crystal	space group	case	functional	remark	result	experiment
wurtzite aluminum nitride	P63mc, hexagonal	+0.5% biaxial strain in the (10-10) plane	PBE+D3(BJ)	-	conduction-band effective mass 0.31 m0	-
zinc-blende BeS	F-43m	+1% uniaxial strain along [110]	GGA-PBEsol	-	VRH shear modulus G 65.80 GPa; aggregate Young's modulus Y (VRH) 160.5 GPa; strain energy per atom 0.643 meV atom⁻¹; axial stress under uniaxial loading (tensile positive) 1.641 GPa; νH 0.220	-
CdO	Fm-3m	at 6 GPa	GGA-PBEsol	-	lattice constant a 4.649 angstrom; theoretical density 8.490 g/cm3; avg. NN distance rNN 2.324 angstrom; shortest bond length from Cd to its first coordination sphere 2.324 angstrom; maximum distance from Cd to its first-shell neighbors 2.324 angstrom; ΔV/V -3.670 %	CdO (NaCl structure, Fm-3m) at ambient pressure: a = 4.694 Å (298 K); CdO (rock-salt, Fm-3m) at ambient pressure: density 8.15 g/cm³
rock-salt NaBr	Fm-3m	-	PET-OMAD-S (machine-learned potential)	-	atomic volume 26 Å³ per atom	volume 26.64 Å³/atom (diffraction)
bcc niobium metal	-	-	DFT-LDA	-	atomic volume 17 Å³ per atom	volume 17.98 Å³/atom (diffraction)
MgZn3O4	Pm-3m, cubic	-	GGA-PBEsol	-	highest phonon frequency at q = 0 for the cell used in the calculation 475.9 1/cm; enthalpy of mixing ΔH_mix from the Fm-3m end members MgO and ZnO -5.763 meV atom⁻¹	-
Na2CuO2	I4/mmm, tetragonal	-	GGA-PBEsol	-	mean density of states in a window of roughly ±0.2 eV centred on EF 0.507 states/eV per atom; spin polarization near the Fermi level -95.68 %; largest on-site spin moment 0.391 μ_B	-
ZrTa2C3	P-3m1, trigonal	-	r²SCAN	-	ρλ figure of merit for c-axis transport 10.56 10⁻¹⁶ Ω m²	-
Nowotny–Juza LiMgAs	-	-	PET-OMAD-S (machine-learned potential)	-	VRH shear modulus G 33.93 GPa; aggregate Young's modulus Y (VRH) 83.41 GPa; elastic stiffness c11 93.86 GPa; elastic stiffness c12 30.13 GPa; elastic stiffness c44 35.38 GPa; highest phonon frequency at q = 0 for the cell used in the calculation 393.3 1/cm	-
B1 zirconium monocarbide	-	-	GGA-PBEsol	-	bulk modulus 237 GPa	bulk modulus 227.9 GPa (NaCl type)
NaZnGe	P4/nmm	-	optB88-vdW	-	formation energy per atom -0.2 eV atom⁻¹	-
2H-SiC	P63mc	at 1.5 GPa	GGA-PBE	without LO-TO splitting	highest phonon wavenumber at q = 0 (without LO–TO splitting) 822 1/cm	SiC (3-layer polytype, F-43m) at ambient pressure: highest zone-centre phonon 795 cm⁻¹ (Raman)
L12 scandium trialuminide	-	-	GGA-PBEsol	-	bulk modulus 92 GPa	bulk modulus 99 GPa (L1_2, 298 K)
Cu3Au-type HfRh3	-	-	PBE+SOC	-	mean density of states in a window of roughly ±0.2 eV centred on EF 0.908 states/eV per atom; mean magnitude of the group velocity on the Fermi surface 4.134 10⁵ m/s	-
titanium aluminide	P4/nmm, tetragonal	2 + 2 superlattice	MEAM (force field)	-	atomic volume 17 Å³ per atom	-
MoPdSi2	P4/mmm, tetragonal	-	GGA-PBEsol	-	formation energy per atom -0.4 eV atom⁻¹	-